Simulation summary

Compound, Symmetry, Case, Functional, Remark, Result, measured
ordered Mg0.2Hg0.4Zn0.4Te, Imm2, -, r2SCAN, -, hole mass (harmonic mean over directions) 0.198 m_e, -
LaLuO3, P3m1, -1.5% uniaxial strain along [11-20], PBEsol, doubtful, hole mass (harmonic mean over directions) 1.149 m_e, -
trirutile-type TiLi2F6, -, under biaxial strain of +0.8% in the (100) plane, r2SCAN, -, "hole mass (harmonic mean over directions) 3.562 m_e; energy relative to the unstrained cell 0.179 meV/atom; mean in-plane stress, positive in tension 0.823 GPa", -
VCu2NaSe4, P-42m, -, LDA, doubtful, hole mass (harmonic mean over directions) 0.663 m_e, -
InLiO2, R-3m, -, LDA, doubtful, hole mass (harmonic mean over directions) 1.685 m_e, -
TiP2O6F2, P-3, -, rev-vdW-DF2, doubtful, hole mass (harmonic mean over directions) 3.854 m_e, -
AlS, P63/mmc, -, r2SCAN+D3(BJ), -, hole mass (harmonic mean over directions) 0.690 m_e, -
InSb3S3Te3, Pm, -, r2SCAN+D3(BJ), doubtful: the gap is so narrow that the bands may be inverted, hole mass (harmonic mean over directions) 0.200 m_e, -
Nb9AsO25, P4/n, +3% strain applied along the [110] axis, r2SCAN+rVV10, -, "hole mass (harmonic mean over directions) 3.336 m_e; energy relative to the unstrained cell 7.903 meV/atom; uniaxial stress, positive in tension 6.201 GPa", -
AuYOS, Cmme, under biaxial strain of +1% in the (001) plane, PBEsol, doubtful, hole mass (harmonic mean over directions) 0.316 m_e, -
ZrS3, P2_1/m, -, r2SCAN+D3(BJ), -, hole mass (harmonic mean over directions) 0.709 m_e, "hole mass = 0.87 m_e (along b, nano-ARPES)"
CdSc4Sb4Se, R3m, on the lattice of CdAl4Sb4Se, PBEsol, -, hole mass (harmonic mean over directions) 1.468 m_e, -
BiHgBaNa, F-43m, under biaxial strain of +1% in the (111) plane, MS2, doubtful, hole mass (harmonic mean over directions) 0.194 m_e, -
RhKSe2, R-3m, -, PBEsol, -, hole mass (harmonic mean over directions) 1.140 m_e; shear modulus (Hill average) 30.61 GPa; Young's modulus (Hill average) 78.08 GPa; elastic constant C11 128.5 GPa; elastic constant C12 39.69 GPa, -
C9H11ClN2O, P-1, at 1 GPa, HSE06+D3, doubtful, hole mass (harmonic mean over directions) 1.666 m_e, -
GaNaTe2, Cccm, -, r2SCAN, doubtful, hole mass (harmonic mean over directions) 0.819 m_e, -
CdLiBN2, I-4m2, -, PBEsol, -, hole mass (harmonic mean over directions) 0.889 m_e; shear modulus (Hill average) 19.17 GPa; Young's modulus (Hill average) 53.36 GPa; elastic constant C11 107.6 GPa; elastic constant C12 54.57 GPa, -
C4H4Cl2HgN2O, P21/c, -, r2SCAN+rVV10, doubtful, hole mass (harmonic mean over directions) 6.059 m_e, -
Sn3Ge3STe5, Cm, -, r2SCAN, -, hole mass (harmonic mean over directions) 0.241 m_e, -
H2Ca2O3, P-3m1, +1.6% strain applied along the [11-20] axis, rev-vdW-DF2, doubtful, hole mass (harmonic mean over directions) 1.472 m_e, -
ordered Mg0.25Cd0.25Zn0.5S, I-42m, under biaxial strain of +0.75% in the (001) plane, PBEsol, -, "hole mass (harmonic mean over directions) 0.427 m_e; energy relative to the unstrained cell 0.427 meV/atom; mean in-plane stress, positive in tension 0.503 GPa", -
ordered YAl1.5In0.5N3, P1, -, PBEsol, -, hole mass (harmonic mean over directions) 1.755 m_e; median energy of the optical transitions 5.891 eV, -
C2H7N3O2, P-1, -1.2% biaxial strain in the (010) plane, r2SCAN+D3(BJ), doubtful, hole mass (harmonic mean over directions) 3.677 m_e, -
FeSi2, Cmce, under biaxial strain of -1.5% in the (100) plane, r2SCAN, doubtful: two programs disagree under PBEsol, hole mass (harmonic mean over directions) 0.254 m_e, unstrained FeSi2 (Cmce): hole mass = 0.9 m_e (multi-band fit to Udono's measured conductivity)
Pb2HfSrO6, P4mm, -, TASK, doubtful, hole mass (harmonic mean over directions) 0.974 m_e, -
PbC2O4, C2/c, under biaxial strain of -0.8% in the (010) plane, rev-vdW-DF2, -, "hole mass (harmonic mean over directions) 1.661 m_e; energy relative to the unstrained cell 0.455 meV/atom; mean in-plane stress, positive in tension -0.497 GPa", -
C4H10, P2_1/c, external pressure of 2 GPa, HSE06+D3, doubtful, hole mass (harmonic mean over directions) 4.034 m_e, -
PSe2, C2, -, LDA, -, hole mass (harmonic mean over directions) 1.342 m_e, -
SiC, P3m1, -2% biaxial strain in the (11-20) plane, LDA, -, hole mass (harmonic mean over directions) 0.586 m_e, "unstrained SiC (α, P63mc): hole mass = 1 m_e (weighted average)"
C4H5I3O3, P-1, at 6 GPa, HSE06+D3, doubtful, hole mass (harmonic mean over directions) 0.866 m_e, -
TaScN2O, P4mm, external pressure of 10 GPa, r2SCAN, doubtful, hole mass (harmonic mean over directions) 0.517 m_e, -
C5H9NO6S, P-1, +1.5% strain applied along the [001] axis, HSE06+D3, doubtful, hole mass (harmonic mean over directions) 8.552 m_e, -